chalcopyrite copper aluminium disulphide (space group I4̄2d, #122), -0.5% biaxial strain in the (001) plane by r2SCAN → volume 18.3 Å3/atom; vs experiment: unstrained CuAlS2 (I-42d): volume = 18.38 Å³/atom (diffraction)
MgCd₄Zn₃S₈ (space group P3m1, #156) by r2SCAN → calculated minimum direct energy gap 1.764 eV
Zn₂CdSe₃ (space group Cmc2₁, #36) by evGW0@r²SCAN → calculated energy gap 2.29 eV
MnIr₃ (space group Cmcm, #63) by vdW-DF2 (remark: doubtful: it includes the strain energy of another functional's geometry) → ΔH_f 0.03 eV atom⁻¹
LaY₅Sc₂O₁₂ (space group P1, #1) by r2SCAN → median optical excitation energy 9.137 eV
cadmium aluminum oxide (CdAl₂O₄) (space group Imma, #74), +3% biaxial strain in the (001) plane by DSH → calculated energy gap 5.02 eV
pyrite-type GeN2 (space group Pa-3), -2% uniaxial strain along [111] by PET-MAD-S 1.6 (machine-learned potential) → volume 8.4 Å3/atom
calcium metaborate (CaB₂O₄) (space group Cccm, #66) by LDA → ΔH_f -3.00 eV atom⁻¹; vs experiment: CaB2O4 (Pbcn): formation enthalpy = -2031 kJ/mol (298 K)
Fe₆In₂N (space group Fm3̄m, #225) by PBEsol → calculated energy gap 0.00 eV
2H-aluminum monophosphide, -2.25% biaxial strain in the (0001) plane, other dimensions held by LDA → lowest ω_opt(Γ) (< 0 if imaginary) 91.69 cm-1, ε_∞ (isotropic average) 8.423, isotropically averaged refractive index n(λ → ∞) 2.902, Δn (n_e − n_o) 0.081; vs experiment: unstrained AlP (F-43m): electronic permittivity = 7.54; unstrained AlP (zincblende, F-43m): refractive index = 3.1
YMn2P2 (space group I4/mmm) by PBEsol → volumetric mass density 6.220 g/cm^3, avg. NN distance r_NN 2.369 Å, a-axis lattice constant 3.828 Å, lattice parameter c 9.500 Å, mean P-site bond distance (CN = 5) 2.276 Å
Ga₂STe₂ (space group Imm2, #44), +1.5% biaxial strain in the (100) plane, other dimensions held by HSE06 → avg. NN distance r_NN 2.405 Å
discandium trisulfide (Sc₂S₃) (space group Fddd, #70) by PBEsol (remark: doubtful) → CBM effective mass 0.41 m0
PbGe₁₄Si (space group P3m1, #156) by LDA → ΔH_f 0.07 eV atom⁻¹
Y₃Au₂Cu₃ (space group P6̄2m, #189) by PBEsol → volume 19.8 Å3/atom
MgHg₃S₄ (space group R3m, #160), +1.6% biaxial strain in the (0001) plane by MACE-MPA-0+D3(BJ) (machine-learned potential) → strain energy per atom 3.693 meV per atom, avg. in-plane stress (+ = tension) 1.465 GPa